First-principles data

Calculations on rhombohedral AgAsSe2 (No. 166) with GGA-PBEsol yield a volume of 20.6 Å³/atom. Experimentally, it has a volume of 22.54 Å³/atom (diffraction).

With PET-OMat-S (machine-learned potential), we obtain for β-Nb2N a volume of 13.8 Å³/atom.

Calculations on monoclinic hafnium platinum selenide (HfPtSe4) (No. 12) ((100)-plane biaxial strain: -2%) with r2SCAN+rVV10 yield a volume of 23.3 Å³/atom.

Calculations on trigonal ordered Si0.5Ge0.25Sn0.25 (No. 156) (uniaxial [1-100] strain of -2.25%) with GGA-PBEsol yield a volume of 23.6 Å³/atom.

Calculations on orthorhombic silver antimonide (Ag3Sb) (No. 25) with r²SCAN yield a volume of 19.7 Å³/atom. When Ag3Sb (Pmm2) is measured, the volume is 18.93 Å³/atom (diffraction).

With PET-OMAD-S (machine-learned potential), we obtain for monoclinic niobium platinum silicide (Nb5Pt3Si8) (No. 6) a volume of 15.0 Å³/atom.

Calculations on Ca3Cu2O4Cl2 (I4/mmm) (-2.4% uniaxial strain along [001]) with PET-OMat-S (machine-learned potential) yield a volume of 14.6 Å³/atom.

Calculations on CeNiSn (Pnma) (started as Pna21) with GGA-PBEsol yield a volume of 20.3 Å³/atom. In experiments on it, the volume is 21.77 Å³/atom (diffraction).

With r²SCAN, we obtain for sigma-phase AlTa2 a volume of 17.0 Å³/atom.

With MACE-MPA-0 (machine-learned potential), we obtain for tetragonal iron carbide (Fe3C2) (No. 139) a volume of 9.1 Å³/atom.

With DFT-LDA, we obtain for cubic zirconium platinum silicide (ZrPtSi) (No. 216) a volume of 18.2 Å³/atom. When ZrPtSi (Pnma) is measured, the volume is 16.17 Å³/atom (295 K, diffraction).

Calculations on InGaSb2 (C222) with GGA-PBEsol yield a volume of 24.8 Å³/atom.

With GGA-PBEsol, we obtain for AuIn (P4/mmm) a volume of 19.9 Å³/atom.

With PET-OMAD-S+D3(BJ) (machine-learned potential), we obtain for GaAl2As3 (Imm2) (at 6 GPa) a volume of 20.7 Å³/atom.

With RPBE+D3, we obtain for trigonal GeSSe (No. 156) ((0001)-plane biaxial strain: -2.4%) a volume of 21.3 Å³/atom.

With r²SCAN, we obtain for tetragonal copper zinc tin sulfide (Cu2ZnSnS4) (No. 121) (uniaxial [001] strain of +0.8%) a volume of 19.8 Å³/atom. As measured, unstrained Cu2ZnSnS4 (I-4) has a volume of 20.02 Å³/atom (293 K, diffraction).

Calculations on monoclinic ScVMo2 intermetallic (No. 10) ((010)-plane biaxial strain: +1.5%) with PET-MAD-S 1.6 (machine-learned potential) yield a volume of 16.4 Å³/atom.

Calculations on orthorhombic vanadium molybdenum silicide (VMoSi2) (No. 47) with GGA-PBE yield a volume of 13.7 Å³/atom.

With rev-vdW-DF2, we obtain for orthorhombic lead selenide (PbSe) (No. 63) a volume of 28.7 Å³/atom. When PbSe (Fm-3m) is measured, the volume is 28.45 Å³/atom (120 K, diffraction).

Calculations on B1 SrSe with GGA-PBEsol yield a volume of 29.9 Å³/atom. Measurements on it find a volume of 30.23 Å³/atom (diffraction).

Calculations on HfTi2TaSi4 (Pmmm) (at 12 GPa) with GGA-PBEsol yield a volume of 14.2 Å³/atom.

With PET-MAD-S 1.6 (machine-learned potential), we obtain for trigonal NbTaCN (No. 156) a volume of 13.6 Å³/atom.

Calculations on rock-salt NbC (Fm-3m) with GGA-PBE yield a volume of 11.4 Å³/atom. In the lab, it shows a volume of 11.16 Å³/atom (diffraction).

Calculations on GaAlAsSb (R3m) with GGA-PBE yield a volume of 26.7 Å³/atom.